DFT results

formula  space group  system  functional  remark  result  expt.
Bi2FeAlO6  Pc  -  r2SCAN+U  -  formation energy per atom -1.93 eV atom⁻¹  -
ScTc  Pm-3m  ISPIN = 1  r2SCAN meta-GGA  -  formation energy per atom -0.02 eV atom⁻¹  -
Sc2Sb  P4/nmm  -  r2SCAN+rVV10  the magnetic order is undecided  magnetic moment per atom 0.13 Bohr magnetons per atom  -
Ag2PbSnS4  I222  -  r2SCAN+rVV10  -  density 5.98 g/cc; atomization energy per atom 3.54 eV atom⁻¹  -
Nb5C4S  R3m  -  GGA-PBE  -  density 6.76 g/cc; energy relative to competing phases 48 meV per atom; atomization energy per atom 7.58 eV atom⁻¹; DOS at the Fermi level 0.25 per eV per atom  -
CsFeO2  Ima2  -  r2SCAN meta-GGA  -  density 4.98 g/cc; atomization energy per atom 4.54 eV atom⁻¹  -
YIrB  Pnma  -  r2SCAN meta-GGA  -  bulk modulus B 98 GPa  -
Be2(BO3)Cl  R-3c  -  r2SCAN meta-GGA  -  formation energy per atom -2.60 eV atom⁻¹  -
KCo2F7  I4/mmm  -  r2SCAN+U  -  density 3.98 g/cc; energy relative to competing phases 60 meV per atom  -
NaCu2VSe4  P1  -  r2SCAN+rVV10  -  formation energy per atom -0.70 eV atom⁻¹  -
NaFe4S4  Cm  -  HSE06 hybrid DFT  -  theoretical Eg^dir 1.26 eV  -
K3Cu2F7  Immm  -  HSE06 hybrid DFT  -  volume 14.8 Å³/atom  K3Cu2F7 (I4/mmm): volume = 14.77 Å³/atom (diffraction)
LuGaO3  R3c  -  HSE06 hybrid DFT  -  volume 11.2 Å³/atom  -
cinnabar HgTe  -  -  r2SCAN with spin-orbit coupling  -  r2SCAN spin splitting at the valence band maximum 52 meV; Rashba spin-orbit coupling strength at the top of the valence band in r2SCAN 0.57 eV Å; r2SCAN share of the spin texture along one axis near the VBM 40 %; CBM spin splitting (r2SCAN) 3 meV; r2SCAN Rashba coefficient αR at the CBM 0.26 eV Å  -
Tl3BS3  P2_1/m  -  HSE06 hybrid DFT  -  theoretical bandgap 1.50 eV  -
Tl4SnTe3  I4/mcm  -  r2SCAN meta-GGA  -  formation energy per atom -0.34 eV atom⁻¹  -